Simulation summary

Task: estimate the r2SCAN result for CaYZrSb3 in Imm2.
Answer: V/N 28.7 Å³ per atom

Task: estimate the HSE06 result for Rb2CaSnO4 in Pnnm.
Answer: computed minimum direct band gap 3.98 eV

Q: What does a search for surface states (r2SCAN+rVV10) give for Ag2HgGeSe3S in Cm (remark: a learned potential puts a cut that couldn't be used 0.07 J/m² lower; a narrow gap among heavy atoms, without spin-orbit coupling)?
A: The computed extent of unoccupied surface states into the band gap is 0.00 eV, the computed energy by which filled surface states extend into the bandgap is 0.00 eV and the computed total extent of surface states into the band gap is 0.00 eV.

Q: What does r2SCAN give for ScZrHg2B3 in P-3m1?
A: The ρ is 9.30 g/cm3, the cohesion energy is 4.87 eV per atom and the density of states at the Fermi energy is 0.276 per eV per atom.

Task: estimate the an estimate of Ce³⁺'s light (PBEsol ΔSCF and a learned potential's force constants) result for CaLuYO4 in Pnma.
Answer: estimated Stokes shift for trivalent cerium 0.31 eV and estimated FWHM of each of the two Ce³⁺ emission bands at room temperature 236 meV

Q: What does r2SCAN give for a (11-2)-oriented surface of LiY2SbO6 in P21/c?
A: The surface energy per unit area is 1.31 J m⁻².

Task: estimate the r2SCAN result for Na8Ba3SrMg4(PO4)8 in P-1.
Answer: enthalpy of formation -2.81 eV per atom

Task: estimate the r2SCAN result for Sc3N2S in P63/mmc.
Answer: modulus of rigidity 124 GPa and elastic modulus (E) 298 GPa